First-principles data

DFT-PBE run on hcp Pd (P6_3/mmc, No. 194) finished: atomic volume = 15 A^3/atom [experimental value: Pd (Fm-3m): volume 14.75 Å³/atom (diffraction)]